Calculated properties

- 10H-SiC (space group P3m1), at 5 GPa: DFT (r2SCAN) mean atomic volume 10.1 Å³/atom [lab value: SiC (P3m1) at ambient pressure: volume = 10.34 Å³/atom (diffraction)]
- orthorhombic KScSn2O6 (space group Pmm2), -1.5% biaxial strain in the (010) plane: DFT-PBE distance from Sn to its farthest first-shell neighbor 2.132 Å, strain perpendicular to the (010) plane 0.891 %
- CuAu-ordered Ga2AsP (space group P-4m2): DFT-PBE mean atomic volume 22.3 Å³/atom
- monoclinic Cu2CdSnO4 (space group C2/m): PBE+D3(BJ) mean atomic volume 14.5 Å³/atom
- orthorhombic ordered NiGe0.5Si0.5 (space group Pmn2_1), -1.2% uniaxial strain along [001]: DFT-PBE unit cell dimension a 3.411 Å, b 5.338 Å, cell length c 5.672 Å, crystallographic density Dx 7.013 g cm⁻³, average nearest-neighbor distance ⟨dNN⟩ 2.321 Å, shortest bond length from Ge to its first coordination sphere 2.366 Å
- hexagonal Sc2O2S (space group P6_3/mmc): DFT-PBE CBM effective mass 0.80 m_e
- orthorhombic BaPbHfZrO6 (space group Pmmm), +2% uniaxial strain along [010], other dimensions held: rSCAN theoretical minimum vertical band gap 4.072 eV
- cubic K (space group Im-3m), at 4 GPa: DFT-PBE mean atomic volume 46.3 Å³/atom [lab value: K (Im-3m) at ambient pressure: volume = 72.23 Å³/atom (78 K, diffraction)]
- monoclinic Li3Cr2FeO6 (space group C2/m): PBE+U highest spin magnetic moment among all atomic sites 4.260 μ_B
- orthorhombic ordered Sn0.5Si0.5O2 (space group Cmmm): DFT-PBE bulk modulus K 222 GPa
- Mg2Cd4S3Te3 (space group P3m1), on the lattice of Mg2Zn4S3Te3: DFT (LDA) theoretical minimum vertical band gap 0.325 eV
- InVS2Se2 (space group P3m1), on the lattice of BiVS2Se2: PBE+D3(BJ) average nearest-neighbor distance ⟨dNN⟩ 2.539 Å, avg. NN distance at the In site (6 neighbors) 2.677 Å